DFT results

We ran MACE-MPA-0 (machine-learned potential) on Au2GeP2 (space group Cmcm) and found that its formation energy is -0.02 eV atom⁻¹.

We ran SevenNet-0 (machine-learned potential) on triclinic B4Nb2ScV (space group P1) (P1 ordered phase, 59% dissimilar pairs) and found that its formation energy is -0.73 eV atom⁻¹.

We ran MACE-MPA-0 (machine-learned potential) on W3Re7 (space group P3m1) and found that its formation energy is 0.15 eV atom⁻¹.

When CaIn2 (space group P63/mmc) is calculated with MACE-MPA-0 (machine-learned potential), the formation energy is -0.45 eV atom⁻¹.

We ran DFT-PBEsol on monoclinic C8Hf2Ta3V3 (space group Pm) (remark: doubtful: it includes the strain energy of another functional's geometry) and found that its formation energy is -0.61 eV atom⁻¹.

We ran DFT-r2SCAN on rhombohedral AlInO3 (space group R3c) (remark: doubtful: it includes the strain energy of another functional's geometry) and found that its formation energy is -2.56 eV atom⁻¹.

We ran AM05 on tetragonal AlInN4Sc2 (space group I-4m2) and found that its formation energy is -1.29 eV atom⁻¹.

When hexagonal AlB5Sb6 (space group P-62m) is calculated with PBE+D3(BJ), the formation energy is 0.86 eV atom⁻¹.

When tetragonal CdHgTe4Zn2 (space group I-4) is calculated with PET-OMat-S (machine-learned potential), the formation energy is -0.39 eV atom⁻¹.

When K2PNO6 (space group Pm) is calculated with DFT-PBEsol, the formation energy is -1.55 eV atom⁻¹.

We ran PET-OMat-S (machine-learned potential) on Hg8STe7 (space group Pmmm) and found that its formation energy is 0.02 eV atom⁻¹.

We ran DFT-PBEsol on tetragonal BaO6ScSrTa (space group P4_2/mmc) and found that its formation energy is -3.29 eV atom⁻¹.

When cubic Ba2O6SnZr (space group Fm-3m) is calculated with SevenNet-l3i5 (machine-learned potential), the formation energy is -2.73 eV atom⁻¹.

We ran MACE-MPA-0 (machine-learned potential) on trigonal HgMn2Sb4Zn (space group P-3m1) (remark: not the ground state) and found that its formation energy is 0.04 eV atom⁻¹.

When monoclinic GeHf3O8 (space group Cm) is calculated with DFT-PBEsol (remark: doubtful), the formation energy is -3.13 eV atom⁻¹.

Experiment gives GeTe (R3m) a formation enthalpy of -49.6 kJ/mol (at 298 K). When cubic GeTe (space group Fm-3m) is calculated with PET-OMat-S (machine-learned potential) (remark: doubtful: it includes the strain energy of another functional's geometry), the formation energy is -0.07 eV atom⁻¹.